DFT results

Calculations on Au_Pd in ScPdP (#157) (1 out of 9) with PBEsol yield a substitution energy of 1.12 eV.
With LDA, we obtain for the (0001) face of Mn3Co (#194) (d_slab = 3.9 Å) an electronic density of states near the Fermi level (within about 0.2 eV) of 1.500 states/eV per atom.
Calculations on rock-salt niobium carbide (#225) with HSE06 yield a mean atomic volume of 11.0 Å^3/atom. When NbC (Fm-3m) is measured, the volume is 11.16 Å³/atom (diffraction).
Calculations on the (100) face of Zr3CoSi2 (#62) (d_slab = 10.5 Å) with HSE06 yield a workfunction of 3.98 eV.
With HISS+SOC, we obtain for Sc2Pt2Ga (Immm) an electronic density of states near the Fermi level (within about 0.2 eV) of 0.353 states/eV per atom.
Calculations on CsBaTeF (#129) with LDA yield a mean atomic volume of 31.2 Å^3/atom.
Calculations on Ba2AuIn4Ge3 (P-4m2) with r2SCAN yield an a of 4.971 angstrom and a c-axis length of 10.90 angstrom.
With PET-OMat-S (machine-learned potential), we obtain for Ba3As (#166) a bulk modulus of 12 GPa.
Calculations on TiNb2Mn3 (#123) with PET-OMat-S (machine-learned potential) yield a bulk modulus of 192 GPa.
Calculations on the (11-20) face of Sr2PtNiO6 (#148) (d_slab = 5.6 Å) with PET-OMAD-S (machine-learned potential) yield an E_surf of 0.89 J m-2.
With HSE06+BSE, we obtain for wurtzite beryllium oxide a k at 193 nm of 0.000.
With MACE-MPA-0 (machine-learned potential), we obtain for the (11-20) face of Ru2IrCo4 (#160) (d_slab = 3.9 Å) an E_surf of 2.48 J m-2.
Calculations on rutile lead dioxide with optB88-vdW yield a mean atomic volume of 15.3 Å^3/atom. Experimentally, PbO2 (P42/mnm) has a volume of 13.88 Å³/atom (diffraction).
Calculations on a sheet of In2Sb2Se3Te3 (#12) (1-layer) with r2SCAN+D3(BJ) (remark: doubtful: the cells may differ in a second way, such as a distortion that only some of them made, so their differences needn't come from the stated change) yield an energy of cleavage of 0.31 J m-2.
With r2SCAN, we obtain for Au_Pt in Ca3Pt6PdB2 (#12) (1 out of 18) a substitution energy of 0.96 eV.
Calculations on ZrUS2Se2 (Pmn21) with rev-vdW-DF2 yield a computed band gap Eg of 0.00 eV.
Calculations on the (100) surface of Tl2CdGeS4 (I-42m) (3.8 Å film) with MGGAC yield an electron affinity of 4.70 eV.
With r2SCAN+D3(BJ)-ATM, we obtain for Cs2RhF4Cl2 (I4/mmm) a mean atomic volume of 22.5 Å^3/atom.
Calculations on MgLu2TiO6 (P21/c) with SevenNet-l3i5 (machine-learned potential) yield an enthalpy of formation of -3.32 eV per atom.
Calculations on Sn_Bi (site 2 of 2) in GeBi4Se7 (#164) (1 out of 12) with rev-vdW-DF2 yield a substitution energy of 0.24 eV.
Calculations on Ni_Cu (site 4 of 4) in Co2PtCu4Al3 (#156) (1 out of 12) with PBEsol yield a substitution energy of -0.19 eV.
With HSE06, we obtain for F_Cl in Cs2NbClI5 (#107) (1 out of 4) a substitution energy of -2.09 eV.
With r2SCAN+SOC, we obtain for the (11-20) face of AlNbCN (#156) (d_slab = 8.1 Å) (remark: doubtful: it includes the strain energy of another functional's geometry) an E_surf of 1.58 J m-2.
With r2SCAN, we obtain for Sc4Cu3AuGa4 (#6) an enthalpy of formation of -0.62 eV per atom.